First-principles data

rhombohedral SnCdO<sub>3</sub>, +2.4% uniaxial strain along [1-100], other dimensions held by HSE06 (remark: doubtful) -> hole effective mass m<sub>h</sub>* harmonically averaged over directions 2.525 m_0
Sn<sub>7</sub>Ge<sub>4</sub>Pb (space group P3m1) by PET-OMat-S (machine-learned potential) -> V/N 32.8 Å^3/atom
Al<sub>3</sub>B<sub>3</sub>N<sub>3</sub>SbP<sub>2</sub> (space group P31m) by SCAN -> V/N 12.3 Å^3/atom
La2YIn3Te6 (space group C2/m) by optB88-vdW (remark: doubtful: it includes the strain energy of another functional's geometry) -> formation energy from the elements -1.12 eV/atom
LaF<sub>2</sub>I (space group R-3m), +1.5% biaxial strain in the (0001) plane by r²SCAN+D3(BJ) -> lattice parameter along the a axis 4.271 Å, unit-cell parameter c 34.29 Å, calculated density 5.588 g/cm³, average nearest-neighbor distance 2.650 Å, minimum distance from La to its nearest neighbors 2.391 Å, longest La–X distance (X = first-shell neighbor) 2.698 Å
CuIr7 (space group Fm-3m), -1% biaxial strain in the (001) plane by HISS+SOC -> near-Fermi-level density of states (DOS, window half-width ≈ 0.2 eV) 0.634 states/eV per atom
NiCo<sub>4</sub>WSi<sub>9</sub> (space group R3m), -2.4% uniaxial strain along [1-100] by HSE06 -> near-Fermi-level density of states (DOS, window half-width ≈ 0.4 eV) 0.248 states/eV per atom
MnCa<sub>2</sub>O<sub>4</sub> (space group I4/mmm) by PBEsol (remark: not the ground state) -> near-Fermi-level density of states (DOS, window half-width ≈ 0.2 eV) 0.192 states/eV per atom, spin polarisation in the vicinity of the Fermi level 98.96 %, highest spin moment of any atom 2.382 μ_B; vs measured: ordered moment 2 μB (tetragonal, for Mn, 4.2 K)
Ni<sub>9</sub>CrSc<sub>2</sub> (space group P4/mmm) by PBEsol -> lattice parameter along the a axis 3.590 Å, unit-cell parameter c 10.82 Å, calculated density 7.980 g/cm³, average nearest-neighbor distance 2.484 Å
MgLa2HfO6 (space group R3) by HSE06+BSE (remark: doubtful) -> binding energy E<sub>b</sub> of the lowest-energy direct exciton 0.675 eV, lowest bright exciton energy 5.831 eV, onset of the high-absorption region (α ≥ 10/μm) 5.766 eV, power reflection coefficient at 589 nm 12.96 %, refractive index at a wavelength of 589 nm 2.125
Ag<sub>2</sub>PtTi (space group P2<sub>1</sub>/m) by r²SCAN+rVV10 -> V/N 16.2 Å^3/atom
alpha-tetrathiafulvalene (C<sub>6</sub>H<sub>4</sub>S<sub>4</sub>), +1% biaxial strain in the (001) plane by r²SCAN+D4 -> V/N 13.9 Å^3/atom; vs measured: unstrained C6H4S4 (P21/c): volume 14.38 Å³/atom (290 K, diffraction)
In<sub>5</sub>PdY<sub>3</sub> (space group P-62m) by PBEsol (remark: without LO-TO splitting) -> highest phonon wavenumber at q = 0 (without LO–TO splitting) 171 cm-1
Co<sub>2</sub>RuGeSi<sub>2</sub> (space group Amm2) by RPA@PBEsol (remark: doubtful: it includes the strain energy of another functional's geometry) -> formation energy from the elements -0.20 eV/atom
MgHgSe2 (space group C2/m) by r2SCAN -> V/N 22.3 Å^3/atom
ZrAl<sub>4</sub>GeO<sub>10</sub> (space group Amm2) by LDA -> CBM effective mass 0.57 m_0
Ti<sub>2</sub>OF<sub>5</sub> (space group Imm2) by PBEsol+U -> near-Fermi-level density of states (DOS, window half-width ≈ 0.2 eV) 0.357 states/eV per atom, spin polarisation in the vicinity of the Fermi level 100 %, highest spin moment of any atom 0.527 μ_B
Al<sub>2</sub>CuAgPd<sub>4</sub> (space group R-3m) by PBEsol -> calculated density 9.565 g/cm³, average nearest-neighbor distance 2.574 Å, lattice parameter along the a axis 4.291 Å, unit-cell parameter c 21.27 Å, mean bond length between the Pd site and its 14 nearest neighbours 2.815 Å
C<sub>14</sub>H<sub>24</sub>N<sub>2</sub>NiO<sub>15</sub>P<sub>4</sub> (space group C2/c) by PBEsol+SOC -> net magnetic moment μ 0.03 μB per atom
Ti<sub>4</sub>MoN<sub>5</sub> (space group I4/mmm) by HSE06 -> elastic stiffness c33 651.4 GPa, elastic stiffness c44 121.0 GPa, Poisson's ratio (Voigt–Reuss–Hill average) 0.268, isotropic aggregate V<sub>P</sub> 9.433 km/s, transverse sound velocity v<sub>t</sub> of the polycrystalline aggregate 5.310 km/s, elastic Debye temperature θ<sub>D</sub> 832.7 K
CuAsSe4 (space group C2/m) by PBEsol+DMFT -> long-time d-shell moment in the paramagnet (maximum over sites) 0.007 μ_B, highest instantaneous on-site magnetic moment of the d electrons 0.311 μ_B, mass enhancement m*/m 1.000
ReV (space group Imma) by PBEsol -> bulk modulus B<sub>0</sub> 304 GPa
Ti4Si2CN (space group P-3m1) by HSE06 -> near-Fermi-level density of states (DOS, window half-width ≈ 0.2 eV) 0.290 states/eV per atom, VRH shear modulus G 138.0 GPa, Young's modulus (Voigt–Reuss–Hill average) 334.5 GPa, elastic stiffness c11 344.0 GPa, elastic stiffness c12 97.25 GPa, elastic stiffness c13 118.9 GPa
Ni<sub>2</sub>CoAu<sub>5</sub> (space group I4/mmm) by PET-OMat-S (machine-learned potential) -> formation energy from the elements 0.16 eV/atom
Nb2Ru2GeSi (space group Pmc21) by r2SCAN -> V/N 15.1 Å^3/atom
Cu<sub>3</sub>Pd<sub>2</sub>Co<sub>2</sub> (space group Imm2), on the lattice of Co2Pd2Ni3 by PBEsol -> near-Fermi-level density of states (DOS, window half-width ≈ 0.2 eV) 1.001 states/eV per atom, spin polarisation in the vicinity of the Fermi level -70.18 %, highest spin moment of any atom 1.780 μ_B
PtFeBaO<sub>6</sub> (space group P-31c), spins alternating (0001) planes by PBEsol (remark: doubtful) -> net magnetic moment μ 0.00 μB per atom
Y2O (space group P-3m1), on the lattice of Sc2O by PBEsol -> bulk modulus B<sub>0</sub> 187 GPa
Sn2PbTe3 (space group C2/c) by HSE06 -> theoretical E<sub>g</sub> 0.45 eV
Mn4HgGaC2 (space group P-6m2), spins ferromagnetic by r2SCAN -> net magnetic moment μ 1.28 μB per atom
Ba3NiRu2Ir3As6 (space group F222), +1.2% biaxial strain in the (100) plane by PBEsol -> near-Fermi-level density of states (DOS, window half-width ≈ 0.4 eV) 0.593 states/eV per atom, strain energy E<sub>s</sub> 3.044 meV atom⁻¹, mean in-plane stress (negative in compression) 1.911 GPa
MoCs<sub>2</sub>Br<sub>5</sub>I (space group I4mm) by SevenNet-l3i5 (machine-learned potential) (remark: without LO-TO splitting) -> highest phonon wavenumber at q = 0 (without LO–TO splitting) 209 cm-1